DFT results

formula & space group & case & method & remark & result & measured \\
\hline
magnesium zinc sulfide (Mg3ZnS4) & Pmn2_1 & temperature: 300, grain: 20 & Boltzmann equation in r2SCAN & - & average κ_L at room temperature (BTE, r2SCAN) 13.82 W m-1 K-1; 300 K lattice thermal conductivity (LTC) in the lowest-κ direction from r2SCAN Boltzmann transport calculations 12.77 W m-1 K-1; κ_L,max/κ_L,min at room temperature (r2SCAN, BTE) 1.13; mean fractional phonon linewidth at room temperature from r²SCAN Boltzmann transport calculations 0.80 %; off-diagonal fraction κ_OD/κ_L at room temperature (BTE, r2SCAN) 1.40 %; mean phonon thermal conductivity κ_ph at room temperature and 20 nm grain size calculated with the r2SCAN functional 3.83 W m-1 K-1 & - \\
copper zinc oxide (Cu2ZnO4) & I4_1/amd & temperature: 300 & Boltzmann equation in r2SCAN & - & average κ_L at room temperature (BTE, r2SCAN) 24.00 W m-1 K-1; 300 K lattice thermal conductivity (LTC) in the lowest-κ direction from r2SCAN Boltzmann transport calculations 7.01 W m-1 K-1; κ_L,max/κ_L,min at room temperature (r2SCAN, BTE) 4.63; mean fractional phonon linewidth at room temperature from r²SCAN Boltzmann transport calculations 1.22 %; off-diagonal fraction κ_OD/κ_L at room temperature (BTE, r2SCAN) 2.37 % & - \\
copper gallium tin selenide (Cu3Ga3SnSe8) & P-4 & temperature: 300 & Boltzmann equation in r2SCAN & - & average κ_L at room temperature (BTE, r2SCAN) 5.24 W m-1 K-1; lowest directional κ_L at room temperature (r2SCAN) 5.10 W m-1 K-1; lattice thermal conductivity anisotropy κ_max/κ_min at room temperature (r2SCAN) 1.04; mean phonon Γ/ω (r2SCAN, 300 K) 1.5 %; off-diagonal fraction κ_OD/κ_L at room temperature (BTE, r2SCAN) 2.08 % & - \\
MgZn2Se3 & Cmc21 & temperature: 300 & Boltzmann equation in r2SCAN+rVV10 & - & average κ_L at room temperature (BTE, r2SCAN) 11.80 W m-1 K-1; 300 K lattice thermal conductivity (LTC) in the lowest-κ direction from r2SCAN Boltzmann transport calculations 10.89 W m-1 K-1; κ_L,max/κ_L,min at room temperature (r2SCAN, BTE) 1.19; mean fractional phonon linewidth at room temperature from r²SCAN Boltzmann transport calculations 0.93 %; off-diagonal fraction κ_OD/κ_L at room temperature (BTE, r2SCAN) 1.08 % & MgZn2Se3 (alloy, P63mc): thermal conductivity = 2.287 W/(m K) (295 K, photopyroelectric calorimetry) \\
yttrium zirconium oxide (Y2ZrO5) & P2_1/c & temperature: 300 & Boltzmann equation in r2SCAN & - & average κ_L at room temperature (BTE, r2SCAN) 1.79 W m-1 K-1; lowest directional κ_L at room temperature (r2SCAN) 1.51 W m-1 K-1; lattice thermal conductivity anisotropy κ_max/κ_min at room temperature (r2SCAN) 1.41; mean phonon Γ/ω (r2SCAN, 300 K) 7.3 %; off-diagonal fraction κ_OD/κ_L at room temperature (BTE, r2SCAN) 45.83 % & - \\
silver zinc gallium telluride (AgZnGaTe3) & C222_1 & temperature: 300 & Boltzmann equation in r2SCAN & - & average κ_L at room temperature (BTE, r2SCAN) 2.83 W m-1 K-1; 300 K lattice thermal conductivity (LTC) in the lowest-κ direction from r2SCAN Boltzmann transport calculations 2.42 W m-1 K-1; κ_L,max/κ_L,min at room temperature (r2SCAN, BTE) 1.28; mean phonon Γ/ω (r2SCAN, 300 K) 2.0 %; wave-like tunneling fraction of the lattice thermal conductivity at room temperature calculated with r2SCAN 3.90 % & - \\
antifluorite Mg2Ge & Fm-3m & - & Boltzmann equation in r2SCAN & - & average κ_L at room temperature (BTE, r2SCAN) 10.14 W m-1 K-1; 300 K lattice thermal conductivity (LTC) in the lowest-κ direction from r2SCAN Boltzmann transport calculations 10.14 W m-1 K-1; κ_L,max/κ_L,min at room temperature (r2SCAN, BTE) 1.00; mean fractional phonon linewidth at room temperature from r²SCAN Boltzmann transport calculations 1.14 %; off-diagonal fraction κ_OD/κ_L at room temperature (BTE, r2SCAN) 2.10 % & thermal conductivity = 13 W/(m K) (298 K, undoped) \\
SnZn2SiN4 & Pc & temperature: 300 & Boltzmann equation in r2SCAN & - & average κ_L at room temperature (BTE, r2SCAN) 34.62 W m-1 K-1; 300 K lattice thermal conductivity (LTC) in the lowest-κ direction from r2SCAN Boltzmann transport calculations 32.97 W m-1 K-1; κ_L,max/κ_L,min at room temperature (r2SCAN, BTE) 1.12; mean phonon Γ/ω (r2SCAN, 300 K) 0.8 %; wave-like tunneling fraction of the lattice thermal conductivity at room temperature calculated with r2SCAN 0.42 % & - \\
TbSCl & P2_1/c & temperature: 300 & Boltzmann equation in r2SCAN+rVV10 & - & average κ_L at room temperature (BTE, r2SCAN) 2.81 W m-1 K-1; lattice thermal conductivity along the least conductive direction at room temperature (dispersion-corrected r2SCAN) 2.04 W m-1 K-1; ratio of the largest to the smallest principal lattice thermal conductivity at room temperature in r2SCAN with van der Waals interactions 1.6; mean relative phonon linewidth at room temperature (dispersion-corrected r2SCAN) 2.1 %; off-diagonal fraction κ_OD/κ_L at room temperature (BTE, r2SCAN) 6.00 % & - \\
cadmium hafnium oxide (CdHfO3) & R-3 & temperature: 300 & Boltzmann equation in r2SCAN & - & average κ_L at room temperature (BTE, r2SCAN) 6.98 W m-1 K-1; lowest directional κ_L at room temperature (r2SCAN) 5.81 W m-1 K-1; κ_L,max/κ_L,min at room temperature (r2SCAN, BTE) 1.30; mean fractional phonon linewidth at room temperature from r²SCAN Boltzmann transport calculations 2.31 %; off-diagonal fraction κ_OD/κ_L at room temperature (BTE, r2SCAN) 3.95 % & - \\
sodium actinium sulfide (NaAcS2) & R-3m & temperature: 300, grain: 20 & Boltzmann equation in r2SCAN & - & average κ_L at room temperature (BTE, r2SCAN) 2.02 W m-1 K-1; 300 K lattice thermal conductivity (LTC) in the lowest-κ direction from r2SCAN Boltzmann transport calculations 1.13 W m-1 K-1; κ_L,max/κ_L,min at room temperature (r2SCAN, BTE) 2.19; mean fractional phonon linewidth at room temperature from r²SCAN Boltzmann transport calculations 4.55 %; off-diagonal fraction κ_OD/κ_L at room temperature (BTE, r2SCAN) 4.08 %; mean phonon thermal conductivity κ_ph at room temperature and 20 nm grain size calculated with the r2SCAN functional 1.05 W m-1 K-1 & - \\
In2AgAsTe2 & Cc & temperature: 300 & Boltzmann equation in r2SCAN+rVV10 & - & average κ_L at room temperature (BTE, r2SCAN) 1.91 W m-1 K-1; 300 K lattice thermal conductivity (LTC) in the lowest-κ direction from r2SCAN Boltzmann transport calculations 1.78 W m-1 K-1; κ_L,max/κ_L,min at room temperature (r2SCAN, BTE) 1.20; mean fractional phonon linewidth at room temperature from r²SCAN Boltzmann transport calculations 3.30 %; off-diagonal fraction κ_OD/κ_L at room temperature (BTE, r2SCAN) 5.43 % & - \\
gallium aluminum nitride (GaAl2N3) & Cmc2_1 & temperature: 300 & Boltzmann equation in r2SCAN & - & average κ_L at room temperature (BTE, r2SCAN) 111.29 W m-1 K-1; 300 K lattice thermal conductivity (LTC) in the lowest-κ direction from r2SCAN Boltzmann transport calculations 105.69 W m-1 K-1; κ_L,max/κ_L,min at room temperature (r2SCAN, BTE) 1.10; mean fractional phonon linewidth at room temperature from r²SCAN Boltzmann transport calculations 0.28 %; off-diagonal fraction κ_OD/κ_L at room temperature (BTE, r2SCAN) 0.18 % & - \\
Y2GaS & Cmcm & temperature: 300, grain: 1 & Boltzmann equation in r2SCAN+rVV10 & without scattering by electrons; metallic, and in good metals electrons carry most of the heat; the lattice part leaves out scattering by electrons, so may be too high & average κ_L at room temperature (BTE, r2SCAN) 12.24 W m-1 K-1; 300 K lattice thermal conductivity (LTC) in the lowest-κ direction from r2SCAN Boltzmann transport calculations 6.68 W m-1 K-1; κ_L,max/κ_L,min at room temperature (r2SCAN, BTE) 2.47; average lattice thermal conductivity at room temperature for a grain size of 1 nm (BTE, r2SCAN) 0.596 W m-1 K-1 & - \\
sphalerite-type CdSe & - & temperature: 300, grain: 20 & Boltzmann equation in r2SCAN & - & average κ_L at room temperature (BTE, r2SCAN) 8.21 W m-1 K-1; 300 K lattice thermal conductivity (LTC) in the lowest-κ direction from r2SCAN Boltzmann transport calculations 8.21 W m-1 K-1; κ_L,max/κ_L,min at room temperature (r2SCAN, BTE) 1.00; mean fractional phonon linewidth at room temperature from r²SCAN Boltzmann transport calculations 2.77 %; off-diagonal fraction κ_OD/κ_L at room temperature (BTE, r2SCAN) 1.77 %; mean phonon thermal conductivity κ_ph at room temperature and 20 nm grain size calculated with the r2SCAN functional 1.69 W m-1 K-1 & CdSe (wurtzite, P63mc): thermal conductivity = 0.09 W/(cm K) (300 K) \\
CdAg2SiSe3S & Pmn2_1 & temperature: 300 & Boltzmann equation in r2SCAN & - & average κ_L at room temperature (BTE, r2SCAN) 0.62 W m-1 K-1; 300 K lattice thermal conductivity (LTC) in the lowest-κ direction from r2SCAN Boltzmann transport calculations 0.53 W m-1 K-1; κ_L,max/κ_L,min at room temperature (r2SCAN, BTE) 1.41; mean phonon Γ/ω (r2SCAN, 300 K) 5.7 %; wave-like tunneling fraction of the lattice thermal conductivity at room temperature calculated with r2SCAN 18.2 % & - \\
CdAg2GeTe4 & I-42m & temperature: 300 & Boltzmann equation in r2SCAN & without scattering by electrons & average κ_L at room temperature (BTE, r2SCAN) 1.08 W m-1 K-1; lowest directional κ_L at room temperature (r2SCAN) 0.95 W m-1 K-1; lattice thermal conductivity anisotropy κ_max/κ_min at room temperature (r2SCAN) 1.21 & - \\
MgAg2SiTe4 & I-4 & temperature: 300 & Boltzmann equation in r2SCAN & - & average κ_L at room temperature (BTE, r2SCAN) 1.01 W m-1 K-1; 300 K lattice thermal conductivity (LTC) in the lowest-κ direction from r2SCAN Boltzmann transport calculations 1.00 W m-1 K-1; κ_L,max/κ_L,min at room temperature (r2SCAN, BTE) 1.01; mean fractional phonon linewidth at room temperature from r²SCAN Boltzmann transport calculations 4.01 %; off-diagonal fraction κ_OD/κ_L at room temperature (BTE, r2SCAN) 8.52 % & - \\
magnesium platinum gold oxide (MgPtAu2O4) & C2/m & temperature: 300, grain: 20 & Boltzmann equation in r2SCAN & - & average κ_L at room temperature (BTE, r2SCAN) 23.84 W m-1 K-1; 300 K lattice thermal conductivity (LTC) in the lowest-κ direction from r2SCAN Boltzmann transport calculations 11.81 W m-1 K-1; κ_L,max/κ_L,min at room temperature (r2SCAN, BTE) 2.71; mean fractional phonon linewidth at room temperature from r²SCAN Boltzmann transport calculations 0.72 %; off-diagonal fraction κ_OD/κ_L at room temperature (BTE, r2SCAN) 0.43 %; mean phonon thermal conductivity κ_ph at room temperature and 20 nm grain size calculated with the r2SCAN functional 6.42 W m-1 K-1 & - \\
silver zinc indium selenide (AgZnInSe3) & C222_1 & temperature: 300 & Boltzmann equation in r2SCAN+rVV10 & - & average κ_L at room temperature (BTE, r2SCAN) 0.88 W m-1 K-1; 300 K lattice thermal conductivity (LTC) in the lowest-κ direction from r2SCAN Boltzmann transport calculations 0.73 W m-1 K-1; κ_L,max/κ_L,min at room temperature (r2SCAN, BTE) 1.39; mean relative phonon linewidth at room temperature (dispersion-corrected r2SCAN) 4.5 %; relative coherence contribution to the lattice thermal conductivity at room temperature (dispersion-corrected r2SCAN) 17.15 % & - \\
LuInO3 & Ibca & temperature: 300 & Boltzmann equation in r2SCAN & - & average κ_L at room temperature (BTE, r2SCAN) 10.35 W m-1 K-1; lowest directional κ_L at room temperature (r2SCAN) 9.69 W m-1 K-1; lattice thermal conductivity anisotropy κ_max/κ_min at room temperature (r2SCAN) 1.13; mean phonon Γ/ω (r2SCAN, 300 K) 1.7 %; off-diagonal fraction κ_OD/κ_L at room temperature (BTE, r2SCAN) 6.26 % & - \\
gadolinium magnesium gallium oxide (GdMgGaO4) & Pnma & temperature: 300 & Boltzmann equation in r2SCAN & without scattering by spins & average κ_L at room temperature (BTE, r2SCAN) 4.70 W m-1 K-1; lowest directional κ_L at room temperature (r2SCAN) 3.25 W m-1 K-1; κ_L,max/κ_L,min at room temperature (r2SCAN, BTE) 2.07 & - \\
MgCdZn2O4 & Pc & temperature: 300 & Boltzmann equation in r2SCAN & - & average κ_L at room temperature (BTE, r2SCAN) 10.90 W m-1 K-1; 300 K lattice thermal conductivity (LTC) in the lowest-κ direction from r2SCAN Boltzmann transport calculations 9.23 W m-1 K-1; κ_L,max/κ_L,min at room temperature (r2SCAN, BTE) 1.38; mean fractional phonon linewidth at room temperature from r²SCAN Boltzmann transport calculations 1.15 %; off-diagonal fraction κ_OD/κ_L at room temperature (BTE, r2SCAN) 1.80 % & - \\
gallium aluminum phosphide (GaAl2P3) & Imm2 & temperature: 300, grain: 20 & Boltzmann equation in r2SCAN & - & average κ_L at room temperature (BTE, r2SCAN) 45.30 W m-1 K-1; 300 K lattice thermal conductivity (LTC) in the lowest-κ direction from r2SCAN Boltzmann transport calculations 41.18 W m-1 K-1; κ_L,max/κ_L,min at room temperature (r2SCAN, BTE) 1.29; mean fractional phonon linewidth at room temperature from r²SCAN Boltzmann transport calculations 0.40 %; off-diagonal fraction κ_OD/κ_L at room temperature (BTE, r2SCAN) 0.21 %; mean phonon thermal conductivity κ_ph at room temperature and 20 nm grain size calculated with the r2SCAN functional 6.64 W m-1 K-1 & - \\
yttrium aluminum selenide (YAlSe3) & P2_1/c & temperature: 300, grain: 20 & Boltzmann equation in r2SCAN & - & average κ_L at room temperature (BTE, r2SCAN) 0.90 W m-1 K-1; 300 K lattice thermal conductivity (LTC) in the lowest-κ direction from r2SCAN Boltzmann transport calculations 0.83 W m-1 K-1; κ_L,max/κ_L,min at room temperature (r2SCAN, BTE) 1.14; mean fractional phonon linewidth at room temperature from r²SCAN Boltzmann transport calculations 2.23 %; off-diagonal fraction κ_OD/κ_L at room temperature (BTE, r2SCAN) 29.52 %; mean phonon thermal conductivity κ_ph at room temperature and 20 nm grain size calculated with the r2SCAN functional 0.622 W m-1 K-1 & - \\
Ga2ZnGeN4 & Pmn2_1 & temperature: 300 & Boltzmann equation in r2SCAN & - & average κ_L at room temperature (BTE, r2SCAN) 92.56 W m-1 K-1; 300 K lattice thermal conductivity (LTC) in the lowest-κ direction from r2SCAN Boltzmann transport calculations 89.18 W m-1 K-1; κ_L,max/κ_L,min at room temperature (r2SCAN, BTE) 1.10; mean phonon Γ/ω (r2SCAN, 300 K) 0.4 %; off-diagonal fraction κ_OD/κ_L at room temperature (BTE, r2SCAN) 0.25 % & - \\
Ag2ZnGeS4 & Pc & temperature: 300 & Boltzmann equation in r2SCAN & - & average κ_L at room temperature (BTE, r2SCAN) 0.65 W m-1 K-1; 300 K lattice thermal conductivity (LTC) in the lowest-κ direction from r2SCAN Boltzmann transport calculations 0.58 W m-1 K-1; κ_L,max/κ_L,min at room temperature (r2SCAN, BTE) 1.22; mean fractional phonon linewidth at room temperature from r²SCAN Boltzmann transport calculations 4.24 %; off-diagonal fraction κ_OD/κ_L at room temperature (BTE, r2SCAN) 19.99 % & - \\
Sr3GaN3 & P63/m & temperature: 300 & Boltzmann equation in r2SCAN & - & average κ_L at room temperature (BTE, r2SCAN) 5.23 W m-1 K-1; 300 K lattice thermal conductivity (LTC) in the lowest-κ direction from r2SCAN Boltzmann transport calculations 4.44 W m-1 K-1; κ_L,max/κ_L,min at room temperature (r2SCAN, BTE) 1.54; mean fractional phonon linewidth at room temperature from r²SCAN Boltzmann transport calculations 2.22 %; off-diagonal fraction κ_OD/κ_L at room temperature (BTE, r2SCAN) 4.15 % & - \\
Zn3BeSe4 & P-43m & temperature: 300, grain: 1 & Boltzmann equation in r2SCAN & - & average κ_L at room temperature (BTE, r2SCAN) 15.97 W m-1 K-1; 300 K lattice thermal conductivity (LTC) in the lowest-κ direction from r2SCAN Boltzmann transport calculations 15.97 W m-1 K-1; κ_L,max/κ_L,min at room temperature (r2SCAN, BTE) 1.00; mean fractional phonon linewidth at room temperature from r²SCAN Boltzmann transport calculations 0.66 %; off-diagonal fraction κ_OD/κ_L at room temperature (BTE, r2SCAN) 0.94 %; average lattice thermal conductivity at room temperature for a grain size of 1 nm (BTE, r2SCAN) 0.566 W m-1 K-1 & - \\
Ge3Te4 & C2/m & temperature: 300 & Boltzmann equation in r2SCAN+rVV10 & without scattering by electrons; metallic, and in good metals electrons carry most of the heat; the lattice part leaves out scattering by electrons, so may be too high & average κ_L at room temperature (BTE, r2SCAN) 1.33 W m-1 K-1; 300 K lattice thermal conductivity (LTC) in the lowest-κ direction from r2SCAN Boltzmann transport calculations 0.58 W m-1 K-1; κ_L,max/κ_L,min at room temperature (r2SCAN, BTE) 3.62 & - \\
magnesium cadmium oxide (MgCdO2) & Pna2_1 & temperature: 300 & Boltzmann equation in r2SCAN & - & average κ_L at room temperature (BTE, r2SCAN) 11.19 W m-1 K-1; 300 K lattice thermal conductivity (LTC) in the lowest-κ direction from r2SCAN Boltzmann transport calculations 10.12 W m-1 K-1; κ_L,max/κ_L,min at room temperature (r2SCAN, BTE) 1.19; mean fractional phonon linewidth at room temperature from r²SCAN Boltzmann transport calculations 0.99 %; off-diagonal fraction κ_OD/κ_L at room temperature (BTE, r2SCAN) 1.57 % & - \\
Cd3O2S & Cc & - & Boltzmann equation in r2SCAN & - & average κ_L at room temperature (BTE, r2SCAN) 3.76 W m-1 K-1; 300 K lattice thermal conductivity (LTC) in the lowest-κ direction from r2SCAN Boltzmann transport calculations 3.41 W m-1 K-1; κ_L,max/κ_L,min at room temperature (r2SCAN, BTE) 1.18; mean fractional phonon linewidth at room temperature from r²SCAN Boltzmann transport calculations 1.57 %; off-diagonal fraction κ_OD/κ_L at room temperature (BTE, r2SCAN) 4.14 % & - \\